First-principles data

crystal	space group	case	functional	remark	volume [Å³/atom]	measured
Hf2ZrSnO8	P1	+1.6% [001] uniaxial strain	PET-OMat-S (machine-learned potential)	-	12	-
Ni3PdSi4	Pm	+2.4% [010] uniaxial strain	MACE-MPA-0 (machine-learned potential)	-	13	-
PbZnTe2	I4/mcm	4 GPa	CHGNet 0.3.0 (machine-learned potential)	-	27	-
InAlB2N4	R3m	-	PBEsol	-	9	-
gamma-Ge3N4	Fd-3m	-	revPBE+D3(BJ)	-	10	-
HfMnNi2In	P42/mnm	-	PBE	-	16	-
Si6Ge5Sn	P3m1	-	PBEsol	-	22	-
Mo3ReS8	Pmm2	-1.5% biaxial strain parallel to (010)	GFN1-xTB (tight binding)	doubtful: it relaxed to a cell whose proportions differ from the given one's by over 8%	17	-
KSbHf2O6	I-42m	-	MACE-MPA-0 (machine-learned potential)	-	14	-
Ga2AlAs3	I-4m2	+2% biaxial strain parallel to (001)	PBE	-	24	-
TiSiN2O	P21	-	LDA	-	14	-
HfMoSi	Pnma	-	PBE	-	17	-
κ-gallium sesquioxide	-	-	PBEsol	-	10	Ga2O3 (C2/m): volume = 10.44 Å³/atom (273 K, diffraction)
ZrTi5	P-6m2	+3% [11-20] uniaxial strain	PBEsol	-	18	-
SnSi7C8	R3m	-1% [11-20] uniaxial strain	PET-OMAD-S (machine-learned potential)	-	11	-
CuAl	P4/mmm	-	r²SCAN	-	13	CuAl (C2/m): volume = 14.03 Å³/atom (diffraction)